First-principles data

Calculations on orthorhombic AlGaInP3 (Cmc2_1) with r2SCAN meta-GGA yield a directionally averaged hole effective mass (harmonic mean) of 0.335 m_e.
With HSE03, we obtain for Sc2Ru4GaAl (P4/mmm) a D(E) averaged from about 0.4 eV below to about 0.4 eV above EF of 0.778 states/eV per atom.
With HSE06 hybrid DFT, we obtain for a (001) slab of monoclinic SrP2 (P2_1/c) (slab thickness = 5.9 Å) a calculated Eg^dir of 0.887 eV. Experiment gives bulk SrP2 (P21/c) a smallest direct gap of 1.5 eV (UV-vis spectroscopy).
Calculations on monoclinic Hf5S8Se2 (C2/m) with rVV10 yield a mean atomic volume of 23.4 Å^3/atom.
With HSE06 hybrid DFT, we obtain for a (001) slab of tetragonal AuZr8 (I4/mmm) (slab thickness = 8.4 Å) a calculated band gap Eg of 0.00 eV.
With HSE06 hybrid DFT, we obtain for a neutral N interstitial in InAl5N3P3 (P3m1) (48-atom cell) a D(E) averaged from about 0.4 eV below to about 0.4 eV above EF of 0.109 states/eV per atom.
Calculations on substitutional nickel on the manganese site in orthorhombic MnMg3O4 (Cmmm) (substitution level 1/8) with HSE06 hybrid DFT yield a calculated widest gap in the density of states around EF of 3.847 eV, a calculated energy gap between occupied and unoccupied states of 3.847 eV, a total spin moment per cell of 3 Bohr magnetons and a maximum spin magnetic moment on a single atom of 4.397 Bohr magnetons.
With r2SCAN+rVV10, we obtain for Ge4SSe3 (P21/m) an a of 9.028 Å, a b lattice parameter of 3.758 Å and a c-axis length of 10.91 Å.
Calculations on monoclinic MoBaO4 (P2_1/m) with HSE06 hybrid DFT yield a calculated band gap Eg of 5.79 eV. Experimentally, MoBaO4 (I41/a) has an optical gap of 4.43 eV (at an unstated temperature, by optical absorption, on a single crystal).
Calculations on a (10-10) slab of hexagonal Al3RhLa3Ge2 (P-62m) (slab thickness = 6.2 Å) with DFT (PBEsol) yield a surface energy per unit area of 1.13 J/m^2.
With r2SCAN+rVV10, we obtain for Ag2HgGeSe2Te2 (Fmm2) a calculated band gap Eg of 0.00 eV.
With OFR2, we obtain for a (100) slab of monoclinic Pd8VTi2 (C2/m) (slab thickness = 13.1 Å) (remark: doubtful: it includes the strain energy of another functional's geometry) a surface energy per unit area of 2.19 J/m^2.
Calculations on the (110) surface of HfPtCuIn (F-43m) (9.1 Å film) with r2SCAN+SOC yield a surface energy per unit area of 1.56 J/m^2.
Calculations on a (11-20) slab of hexagonal BaKSb (P6_3/mmc) (slab thickness = 6.0 Å) with HSE06 hybrid DFT yield a calculated band gap Eg of 0.52 eV.
Calculations on tetragonal AlNb2Sb3 (P-4m2) with SG4 yield a D(E) averaged from about 0.4 eV below to about 0.4 eV above EF of 0.279 states/eV per atom.
Calculations on neutral molybdenum on the chromium site in tetragonal CrMo4 (I4/m) (25-atom simulation cell, Mo-rich chemical potentials) with TM (remark: doubtful: it includes the strain energy of another functional's geometry) yield a defect formation energy of 0.09 eV.